Simulation summary

crystal; symmetry; system; functional; remark; result; measured
indium(III) bromide; C2/m, No. 12; -; DFT (r2SCAN); -; formation energy from the elements -1.02 eV/atom; formation enthalpy -1.06 eV/atom (298 K)
europium hexaboride; Pm-3m, No. 221; geometry: r2SCAN; hybrid DFT (HSE06); -; calculated E_gap 0.00 eV; -
chalcopyrite zinc germanium phosphide; -; -; PET-MAD, harmonic, on a structure that the potential relaxed and DFT didn't; without LO-TO splitting; highest Γ-point phonon frequency 371 cm^-1; highest zone-centre phonon 399 cm⁻¹ (optical phonon spectroscopy)
rock-salt rubidium iodide; Fm-3m, No. 225; -; r²SCAN+D4; -; formation energy from the elements -1.71 eV/atom; formation enthalpy -330 kJ/mol (298 K, thermochemical table)
B2 HfRh; -; -; DFT (r2SCAN); -; "longitudinal elastic wave velocity 4.01 km s⁻¹; transverse acoustic velocity 1.21 km s⁻¹; ΘD 138 K"; HfRh (phase not stated): Debye temperature 270 K (calorimetric, annealed 3 h at 1600 °C, low-temperature specific heat)
Ti3AlC2; P63/mmc; -; vdW-DF3-opt2; -; "longitudinal elastic wave velocity 8.88 km s⁻¹; transverse acoustic velocity 5.53 km s⁻¹; ΘD 779 K"; longitudinal speed of sound 8.88 km/s (polycrystal, ultrasonic pulse-echo), transverse speed of sound 5.44 km/s (polycrystal, ultrasonic pulse-echo), Debye temperature 765 K (312 MAX phase, calorimetric)
Ni2VGa; Fm-3m; -; PBE+D3; -; "spin moment per Ni atom 0.00 μB; spin moment per V atom 0.00 μB"; -
lithium gadolinium fluoride; I41/a, No. 88; -; BEEF-vdW; -; cell volume per atom 13.1 Å³ per atom; -